Computed values

We ran PBE+D3(BJ) on the Sb<sub>S</sub> defect in hexagonal HfSTe (P-6m2) (1 in 8) and found that its N(E) within ~0.4 eV of E<sub>F</sub> is 0.449 states/eV per atom.
When the (10-11) surface of Rb2O (R-3m) (18.2 Å film) is calculated with DFT-PBE, the IP is 1.75 eV.
When a freestanding sheet of monoclinic WSeS (C2/m) (3 layers) is calculated with PBE+D3(BJ), the energy of cleavage is 0.58 J m-2.
We ran DFT-PBE on the Al<sub>Sb</sub><sup>0</sup> defect in rhombohedral ordered In<sub>0.5</sub>Al<sub>0.5</sub>P<sub>0.5</sub>Sb<sub>0.5</sub> (R3m) (28-atom cell) and found that its N(E) within ~0.4 eV of E<sub>F</sub> is 0.330 states/eV per atom.
When the Mo<sub>Ti</sub> defect (site 2 of 2) in orthorhombic HfTi<sub>2</sub>CN<sub>2</sub> (Imm2) (1 in 10) is calculated with DFT-PBEsol, the N(E) within ~0.4 eV of E<sub>F</sub> is 0.334 states/eV per atom.
When trigonal K<sub>2</sub>O(0001) (P-3) (9.1 Å film) is calculated with PBE+D3(BJ) (remark: doubtful: it includes the strain energy of another functional's geometry), the γ<sub>surf</sub> is 0.32 J m-2.
We ran HSE06@PBE on B1 YN(001) (22.1 Å film) and found that its calculated lowest direct band-gap energy E<sub>dir</sub> is 1.305 eV. When bulk YN (Fm-3m) is measured, the smallest direct gap is 1.45 eV (powder, optical absorption edge).
We ran DFT-PBE on the (10-10) surface of wurtzite GaAs (P63mc) (3.5 Å film) and found that its conduction band minimum below the vacuum level is 3.34 eV. In experiments on GaAs (F-43m), the electron affinity is 4 eV (clean surface, approximate value).
When Bi2FeAlO6 (R3) is calculated with DFT-PBE (remark: not the ground state), the calculated maximum bandgap in the neighbourhood of the Fermi energy is 1.050 eV and the calculated energy of the lowest unoccupied state relative to the highest occupied state is 1.050 eV.
When the Ta<sub>Nb</sub> defect in L21 AlRu<sub>2</sub>Nb (1 in 8) is calculated with DFT (LDA), the N(E) within ~0.4 eV of E<sub>F</sub> is 0.125 states/eV per atom.
We ran DFT (r2SCAN) on the (0001) surface of 4H-Ge (P63/mmc) (6.7 Å film, hydrogen-capped) and found that its IP is 4.71 eV.
We ran DFT (LDA) on the V<sub>N</sub><sup>0</sup> defect (next to 3 Si) in hexagonal ordered Ge<sub>1.5</sub>Si<sub>1.5</sub>N<sub>4</sub> (P-6) (28-atom cell, from the pure elements) (remark: doubtful: it includes the strain energy of another functional's geometry) and found that its energy of formation is 6.36 eV.
We ran DFT (r2SCAN) on Sn4S7O (P1) (remark: doubtful: it includes the strain energy of another functional's geometry) and found that its formation energy per atom is -0.45 eV per atom.
We ran DFT-PBE on rock-salt TiC(110) (10.7 Å film) and found that its N(E) within ~0.2 eV of E<sub>F</sub> is 0.349 states/eV per atom.
When orthorhombic ordered Ba<sub>0.5</sub>Sr<sub>0.5</sub>ZnOS(010) (Amm2) (3.9 Å film) is calculated with DFT-PBEsol, the IP is 5.10 eV.
When a freestanding sheet of monoclinic BiSbSTe<sub>2</sub> (C2/m) (1 layer) is calculated with PBE0@PBE, the conduction band minimum below the vacuum level is 3.86 eV.
When a freestanding sheet of orthorhombic Sn<sub>3</sub>CuO<sub>4</sub> (Pmm2) (1 layer) is calculated with PBE+D3(BJ), the formation energy per atom is -0.97 eV per atom.
When HfZrS3Se (Cm) is calculated with DFT (LDA), the calculated bandgap is 0.47 eV.
When BaSrBiCl (P4/mmm) is calculated with DFT-PBEsol, the formation energy per atom is -1.52 eV per atom.
When Hf3Nb5N8 (Amm2) is calculated with DFT (r2SCAN), the formation energy per atom is -1.52 eV per atom.
We ran DFT-PBEsol on a freestanding sheet of HgGeBr<sub>5</sub>Cl (remark: doubtful: the cell and its end members may not have kept one structure) and found that its ΔE<sub>mix</sub> vs. isostructural 2D HgGeCl<sub>6</sub> and 2D HgGeBr<sub>6</sub> is -0.966 meV/atom.
When orthorhombic ordered NbAs<sub>0.5</sub>P<sub>0.5</sub> (Imm2) is calculated with DFT-PBE (remark: doubtful), the N(E) within ~0.2 eV of E<sub>F</sub> is 0.175 states/eV per atom and the average band velocity magnitude at E<sub>F</sub> is 3.100 10⁵ m/s.
When the (100) surface of SnGeO4 (Cmmm) (9.8 Å film) is calculated with DFT-PBE, the IP is 7.73 eV.
When tetragonal Ga<sub>2</sub>TlNaTe<sub>4</sub> (I422) is calculated with DFT-PBEsol, the average volume per atom is 28.5 Å³/atom.
When rhombohedral CdCs<sub>4</sub>AsP(11-20) (R3m) (9.3 Å film) is calculated with DFT-PBEsol, the IP is 2.54 eV.
We ran DFT-PBEsol on the Ge<sub>Sb</sub> defect in rhombohedral ordered Ga<sub>0.5</sub>Al<sub>0.5</sub>P<sub>0.5</sub>Sb<sub>0.5</sub> (R3m) (25% Ge) and found that its N(E) within ~0.4 eV of E<sub>F</sub> is 0.145 states/eV per atom.
When the Li<sub>i</sub><sup>0</sup> defect in monoclinic ordered In<sub>0.75</sub>Ga<sub>0.25</sub>P<sub>0.125</sub>As<sub>0.875</sub> (Pm) (32-atom cell) is calculated with DFT (r2SCAN), the calculated maximum bandgap in the neighbourhood of the Fermi energy is 0.265 eV and the calculated energy of the lowest unoccupied state relative to the highest occupied state is 0.000 eV.
We ran HSE06@PBE on monoclinic ordered LiGa<sub>0.5</sub>Al<sub>0.5</sub>O<sub>2</sub>(010) (C2/m) (5.8 Å film) and found that its conduction band minimum below the vacuum level is 2.83 eV.
When the (11-20) surface of TaNbN2 (P-6m2) (8.9 Å film) is calculated with DFT-PBEsol, the workfunction is 3.93 eV.
We ran PET-OMat-S (machine-learned potential) on a neutral O vacancy in ZrO2 (P42/nmc) (24-atom cell, Zr-rich) and found that its energy of formation is 0.77 eV.
When a neutral Si vacancy (site 3 of 5) in Si5C3 (Pm) (32-atom cell, Si-rich) is calculated with LAK (remark: doubtful: it includes the strain energy of another functional's geometry), the energy of formation is -0.72 eV.
When a (100) slab of ordered Zr<sub>0.5</sub>Ti<sub>0.5</sub>O<sub>2</sub> (about 8 Å thick, with Se for the outermost O) is calculated with DFT-PBE, the IP is 6.96 eV.